Simulation summary

Q: What does r²SCAN+D3(BJ) give for Hf₂Sn₂S₅Se₃ (space group Pm)?
A: The volume per atom is 24 A^3/atom.

Q: What does vdW-DF-cx give for Li₂Ba₇Cd₂P₁₂O₄₀ (space group P1̄)?
A: The volume per atom is 14 A^3/atom.

Task: estimate the MACE-MPA-0 (machine-learned potential) result for KH₂PO₃Se (space group Cm).
Answer: volume per atom 16 A^3/atom

Q: What does r²SCAN+rVV10 give for Mg₅Co₆Al intermetallic (space group Immm)?
A: The volume per atom is 14 A^3/atom.

Task: estimate the GGA-PBEsol result for SrSnOSe2 (space group P212121).
Answer: volume per atom 26 A^3/atom

Q: What does sX-LDA give for Li₂PbSn intermetallic (space group F4̄3m)?
A: The volume per atom is 24 A^3/atom.

Task: estimate the vdW-DF3-opt1 result for Sc₄Rh₃Cu intermetallic (space group P4/mmm).
Answer: volume per atom 16 A^3/atom

Task: estimate the MACE-MPA-0 (machine-learned potential) result for PtPd₂Al intermetallic (space group Fmmm) (uniaxial strain ε = +1% along [100]).
Answer: volume per atom 15 A^3/atom

Q: What does r²SCAN give for Rh₈Li₃ZnGe₄ (rhodium lithium zinc germanide) (space group I4/mmm)?
A: The volume per atom is 13 A^3/atom.

Task: estimate the rVV10 result for GeH3BCl5NSi (space group P21/m) (at 3 GPa).
Answer: volume per atom 17 A^3/atom

Task: estimate the r²SCAN result for YScTi₂V₂Ir₄ (space group C222) (biaxial ε∥ = -1.5%, (001) plane).
Answer: volume per atom 18 A^3/atom

Task: estimate the WC result for BaLuTe₂F (space group P4/mmm).
Answer: volume per atom 30 A^3/atom

Q: What does HSE06+D3 give for Ga₂AlB₃N₆ (space group P6̄2m)?
A: The volume per atom is 13 A^3/atom.

Task: estimate the MACE-MPA-0 (machine-learned potential) result for Mn3WO6 (space group R-3) (remark: not the ground state).
Answer: volume per atom 13 A^3/atom
When it is measured, the volume is 11.96 Å³/atom (diffraction).

Task: estimate the PET-OMAD-S (machine-learned potential) result for Ru₃Ir intermetallic (space group P3m1) (biaxial ε∥ = -3.6%, (0001) plane).
Answer: volume per atom 13 A^3/atom

Task: estimate the optB88-vdW result for La₅AgS₈ (lanthanum silver sulfide) (space group I4̄).
Answer: volume per atom 24 A^3/atom

Q: What does GGA-PBEsol give for MnGa intermetallic (space group I4̄m2) (remark: not the ground state)?
A: The volume per atom is 14 A^3/atom.

Q: What does rVV10 give for S (space group I4/mmm)?
A: The volume per atom is 23 A^3/atom.
In experiments on S (Fddd), the volume is 25.76 Å³/atom (298 K, diffraction).

Q: What does r²SCAN+rVV10 give for Nb₅CoZn₄ intermetallic (space group P4/mmm)?
A: The volume per atom is 15 A^3/atom.

Q: What does GGA-PBEsol give for Ba₆Bi₃N₂ (barium bismuth nitride) (space group I4/mmm) (uniaxial strain ε = -2% along [110])?
A: The volume per atom is 36 A^3/atom.

Task: estimate the MACE-MPA-0 (machine-learned potential) result for PtZn₇Ni intermetallic (space group Fmm2).
Answer: volume per atom 14 A^3/atom

Task: estimate the optB88-vdW result for Mg₂CuScS₄ (magnesium copper scandium sulfide) (space group I4̄2m).
Answer: volume per atom 22 A^3/atom

Task: estimate the MACE-MPA-0 (machine-learned potential) result for Hf4CrAlN2 (space group P-6m2).
Answer: volume per atom 15 A^3/atom

Task: estimate the PET-OMat-S (machine-learned potential) result for Cu₃AgNb₄O₁₂ (copper silver niobium oxide) (space group P1) (external pressure of 2.5 GPa).
Answer: volume per atom 12 A^3/atom

Task: estimate the HSE result for Ta₂Co₂AlAs (tantalum cobalt aluminum arsenide) (space group Pmm2).
Answer: volume per atom 15 A^3/atom

Q: What does r²SCAN+SOC give for Cu₈Ga intermetallic (space group I4/mmm)?
A: The volume per atom is 12 A^3/atom.

Task: estimate the HSE result for HfMo₅ intermetallic (space group Cmmm).
Answer: volume per atom 16 A^3/atom

Q: What does r²SCAN+SOC give for MoAl intermetallic (space group Pmma)?
A: The volume per atom is 15 A^3/atom.

Q: What does HSE06+D3 give for C8H6Te2 (space group P21/c) (at 2 GPa)?
A: The volume per atom is 12 A^3/atom.

Q: What does SevenNet-l3i5+D3(BJ) (machine-learned potential) give for C₇H₆ClN₃O₄S₂ (space group P1)?
A: The volume per atom is 11 A^3/atom.
When it is measured, the volume is 11.34 Å³/atom (130 K, diffraction).

Q: What does PET-OMat-S (machine-learned potential) give for Rh₄Ni₃ intermetallic (space group Cm)?
A: The volume per atom is 13 A^3/atom.

Q: What does Stillinger-Weber (force field) give for Zn5HgSe3Te3 (space group P3m1)?
A: The volume per atom is 26 A^3/atom.